At the r2SCAN meta-GGA level, rhodium ditelluride [Pnnm] shows a volume per atom of 24 Å³ per atom. In experiments on RhTe2 (Pa-3), the volume is 22.27 Å³/atom (diffraction).

At the isotropic Eliashberg theory in PBEsol level, Nb₂B [Cmcm] shows a superconducting transition temperature from isotropic Eliashberg theory of 0.6 K.

According to time-dependent LDA, BeHCl [I4̄m2] has an energy loss at the strongest EEL peak by time-dependent density functional theory of 20.1 eV.

According to HSE06 hybrid DFT, vacancy-ordered double perovskite cesium hexaiodoplatinate has a calculated E_g of 1.1 eV. In experiments on it, the band gap is 1.3 eV (powder, experimental gap).

At the r2SCAN+rVV10 level, CdAs2 [I4122] shows a lowest optical phonon frequency at Γ of 50 cm^-1 and a highest zone-centre vibrational frequency including the LO shift of 258 cm^-1.

At the r2SCAN meta-GGA level, ZrTiTc [I4mm] (remark: the magnetic order is undecided) shows a net magnetic moment μ of 0.0 μB per atom.

At the r2SCAN meta-GGA level, CdZn₂O₃ [Cmc2₁] shows a volume per atom of 13 Å³ per atom.

According to r2SCAN meta-GGA, Y₂Ti₃MoO₁₂ [P2₁/c] (remark: without LO-TO splitting) has a highest phonon wavenumber at q = 0 (without LO–TO splitting) of 887 cm^-1.

At the r2SCAN+rVV10 level, K₂HgSiSe₄ [I4̄2m] shows a ρ of 4.84 g cm⁻³, a formation energy ΔE_cp relative to the most competing phases of 0 meV per atom and a cohesive energy per atom of 3.19 eV per atom.

At the r2SCAN meta-GGA level, Ca(ClO2)2 [C2] shows a net magnetic moment μ of 0.0 μB per atom.

According to r2SCAN meta-GGA, ZrAuIn [F4̄3m] (remark: without LO-TO splitting) has a highest phonon wavenumber at q = 0 (without LO–TO splitting) of 175 cm^-1.

According to r2SCAN+rVV10, ZrSe [P63/mmc] has a ρ of 7.01 g cm⁻³, a cohesive energy per atom of 5.68 eV per atom and an electronic DOS g(E_F) of 0.303 per eV per atom.

At the r2SCAN meta-GGA level, orthorhombic perovskite calcium titanium oxide shows a ρ of 4.05 g cm⁻³ and a cohesive energy per atom of 6.51 eV per atom. In the lab, CaTiO3 (Pnma) shows a density of 4.1 g/cm³ (orthorhombic phase II, 298 K).

At the r2SCAN meta-GGA level, Lu₂IrPd [Amm2] shows a net magnetic moment μ of 0.0 μB per atom.

At the HSE06 hybrid DFT level, CsCdAuSe2 [Cmme] shows a calculated E_g of 2.7 eV.

According to DFT (PBE), Ce₂OsIr₂Pd [C2/m] has a calculated E_g of 0.0 eV.

At the r2SCAN meta-GGA level, rock-salt strontium monotelluride shows a ρ of 4.74 g cm⁻³, a formation energy ΔE_cp relative to the most competing phases of -338 meV per atom and a cohesive energy per atom of 4.07 eV per atom. Experimentally, SrTe (Fm-3m) has a density of 4.83 g/cm³ (rock-salt) and a cohesive energy of 3.42 eV per atom (heats of formation).

According to r2SCAN meta-GGA, CaMn₂Sb₂ [P3̄m1] has a highest hole effective mass in any crystal direction of 1.21 m₀, a VB1–VB2 splitting at the VBM of 0.00 eV, a closest approach in energy of the next band to the lowest conduction band in the vicinity of the CBM of 0.62 eV and a minimum splitting between the top two valence bands near the VBM of 0.00 eV.

According to r2SCAN meta-GGA, Rb₃In₃Te₄I₄ [P222] has a net magnetic moment μ of 0.0 μB per atom.

According to HSE06 hybrid DFT, ScTiN₂ [I4₁/amd] has a calculated E_g of 0.0 eV.

At the r2SCAN meta-GGA level, LuHI₂ [R3m] (temperature: 300, carriers: holes, doping: 19) shows an AMSET-calculated p-type mobility at 300 K along the axis with the second-highest mobility of 12 cm² V⁻¹ s⁻¹, a ratio of POP to total scattering rate for holes in the pristine crystal at T = 300 K of 93 %, a hole drift mobility μ computed using AMSET at a carrier density of 10¹⁹ cm⁻³ and 300 K of 19 cm² V⁻¹ s⁻¹, an electrical conductivity σ computed with AMSET for 10¹⁹ cm⁻³ hole doping at 300 K of 31 S/cm, a deformation potential E_def of the valence band of 1.5 eV and a high-frequency dielectric constant used as input to AMSET of 5.2.

At the isotropic Eliashberg theory in PBEsol level, HfCuSiAs [P4/nmm] shows a superconducting transition temperature from isotropic Eliashberg theory of 0.0 K.

At the HSE06+D3 level, Cu₂HgBr₂ [I4/mmm] shows a ΔE_f of -0.2 eV per atom.

At the r2SCAN meta-GGA level, LiPt₄In₄ [R3̄m] shows a ΔE_f of -0.6 eV per atom.

At the r2SCAN meta-GGA level, Lu2HgO2Br4 [C2/m] shows a ΔE_f of -2.3 eV per atom.

According to r2SCAN meta-GGA, Heusler LuPd₂In has a minimum over directions of the r2SCAN phonon-limited resistivity ρ at 300 K of 15.15 μΩ·cm, a resistivity anisotropy ρ_max/ρ_min (r2SCAN) of 1, a ρ_ph(77 K) from Ziman's formula with r2SCAN of 3.34 μΩ·cm, a phonon-limited temperature coefficient of resistivity α (r2SCAN, 300 K) of 0.34 % per K, a Drude scattering time τ at 300 K of 8.1 fs and a r2SCAN plasma frequency of 6.30 eV.

According to r2SCAN meta-GGA, post-perovskite magnesium metagermanate [Cmcm] has a ΔE_f of -2.2 eV per atom. In experiments on MgGeO3 (phase not stated), the formation enthalpy is -2.5046 eV/atom (298 K).

According to HSE06 hybrid DFT, LiAlC [R3̄m] has a calculated smallest direct gap of 2.58 eV.

According to r2SCAN, of the electrons alone, at long wavelengths, ScPdP [F4̄3m] has a birefringence magnitude of 0.000 and an index of refraction of 3.841.

At the r2SCAN+rVV10 level, K₂Au₃ [Immm] shows a net magnetic moment μ of 0.0 μB per atom.

At the r2SCAN meta-GGA level, PrSn₃ [Pm3̄m] shows a volume per atom of 27 Å³ per atom. In the lab, it shows a volume of 26.22 Å³/atom (diffraction).

At the PBEsol, Reuss's bound at 300 K level, Ti2CN [R-3m] shows a PBEsol-calculated K_Reuss at 300 K of 274 GPa.